Simulation summary

- FeNi₆ (112̄0) in R3̄, #148, 9.8-Å-thick slab: HSE06 (remark: doubtful: it includes the strain energy of another functional's geometry) surface formation energy 1.97 J m-2
- NbPd₂ (100) in I4/mmm, #139, 5.0-Å-thick slab: r2SCAN+D3(BJ) work function φ 4.27 eV
- Mn₃FeNi₁₂ in Cmmm, #65, neutral Vac_Ni defect (site 3 of 5), 32-atom host supercell: r²SCAN average outward relaxation of the first-neighbor shell around the defect -0.012 angstrom, greatest distance moved by any host atom 0.091 angstrom
- CuSiO3 in Pmma, P substituting for Cu, 1 in 6: HSE06+D3(BJ) (remark: not the ground state; doubtful) calculated largest energy gap near the Fermi level 1.661 eV; vs lab value: undoped CuSiO3 (dehydrated dioptase, R-3): band gap 3.52 eV (powder, 300 K, UV-VIS reflectance)